Computed values

GdZnPb in P6₃/mmc, #194 by GGA-PBE → net magnetization 2.4 μ_B/atom
In₂TeSe, two-dimensional crystal, +0.75% equibiaxial in-plane strain by PET-OMat-S (machine-learned potential) (remark: without LO-TO splitting) → highest Γ-point phonon frequency 199 cm^-1
ErSb in Fm3̄m, #225, keeping the ErAs lattice by TPSS → net magnetization 1.4 μ_B/atom
rock-salt KCl in Fm3̄m, #225 by B3PW91 → calculated E_g 7.0 eV; vs measured: band gap = 8.69 eV
HfC in P6₃mc, #186, -0.5% (0001) biaxial strain by GGA-PBE → average volume per atom 16 Å3/atom
Zr₂FeCu₃ in R3̄m, #166 by EAM (force field) → frequency of the lowest Γ-point optical mode (negative values denote imaginary frequencies) 101.1 cm^-1
CaMg₄Y in P6̄m2, #187, +0.8% (0001) biaxial strain by GGA-PBEsol → DOS within ~0.4 eV of E_F 0.841 states/eV per atom, strain energy 0.750 meV/atom, mean in-plane stress σ_∥ (positive = tensile) 0.605 GPa
Ba₂Ge in Pnma, #62, uniaxial strain ∥ [100]: +1% by SevenNet-l3i5+D3(BJ) (machine-learned potential) → average volume per atom 39 Å3/atom; vs measured: unstrained Ba2Ge (Pnma): volume = 38.42 Å³/atom (diffraction)
TaNbMo4P6 in Cm, -1.5% biaxial strain in the (100) plane by r²SCAN → average volume per atom 15 Å3/atom
B2 TaRu by GGA-PBE → average volume per atom 16 Å3/atom; vs measured: volume = 16.19 Å³/atom (diffraction)
Sb₂O₂BrI in P4mm, #99 by PBE+D3 → frequency of the lowest Γ-point optical mode (negative values denote imaginary frequencies) 23.27 cm^-1
K₂PtCl₄ in P4/mmm, #123 by PET-OMat-S+D3(BJ) (machine-learned potential) → formation energy from the elements -1.6 eV per atom; vs measured: formation enthalpy = -1.5797 eV/atom (single crystal, 298 K)
MnVBi₂Br₂ in Pm, #6 by MS2 (remark: not the ground state) → DOS within ~0.2 eV of E_F 0.444 states/eV per atom, spin polarisation in the vicinity of the Fermi level 36.43 %, largest local spin magnetic moment μ_spin 4.149 Bohr magnetons
Cd₃SSe₂ in Cm, #8 by Stillinger-Weber (force field) → ΔE relative to the Imm2 configuration 1.254 meV/atom
BiCuSeO in P4/nmm, -1% biaxial strain in the (110) plane by GGA-PBEsol → a-axis length 3.897 Å, unit-cell edge length c 8.799 Å, density ρ 9.138 g/cm³, mean NN distance 2.399 Å, minimum first-shell coordination distance d_min of Se 2.478 Å, d_max from Se to its first coordination shell 2.478 Å; vs measured: unstrained BiCuSeO (P4/nmm): a = 3.921, c = 8.913 Å (298 K); unstrained BiCuSeO (ZrCuSiAs type, P4/nmm): density = 8.9 g/cm³ (298 K, theoretical density from lattice parameters)
ScCu₂InO₄ in C2/m, #12, -1.5% (010) biaxial strain by GGA-PBEsol → a-axis length 11.46 Å, b-axis length 3.295 Å, unit-cell edge length c 5.567 Å, density ρ 5.620 g/cm³, mean NN distance 1.892 Å, minimum first-shell coordination distance d_min of In 2.160 Å
W₃VSe₆Te₂ in P3m1, #156 by PBE+D3(BJ) → formation energy from the elements -0.4 eV per atom
TaWGe in P3m1, #156 by GGA-PBEsol → formation energy from the elements 0.3 eV per atom
Si₆O in P3̄1c, #163 by MACE-MPA-0 (machine-learned potential) → formation energy from the elements 0.3 eV per atom
Mg3Zn5O8 in P3m1, P3m1 order with 12% unlike pairs by GGA-PBEsol → density ρ 4.617 g/cm³, mean NN distance 1.973 Å, a-axis length 3.256 Å, unit-cell edge length c 20.68 Å
rutile TiO2 in P42/mnm, -3% biaxial strain in the (001) plane by r²SCAN → average volume per atom 10 Å3/atom; vs measured: unstrained TiO2 (P42/mnm): volume = 10.38 Å³/atom (diffraction)
cubic LaAlO₃ in Pm3̄m, #221, uniaxial strain ∥ [110]: -3% by MACE-MPA-0 (machine-learned potential) → average volume per atom 11 Å3/atom; vs measured: unstrained LaAlO3 (Pm-3m): volume = 11.11 Å³/atom (diffraction)
Sn2GeSi3N8 in Pm, -2.4% uniaxial strain along [001] by r²SCAN → d_max from N to its first coordination shell 2.036 Å
Na8InHg3Pb4 in P-6m2 by GGA-PBEsol → DOS within ~0.4 eV of E_F 0.294 states/eV per atom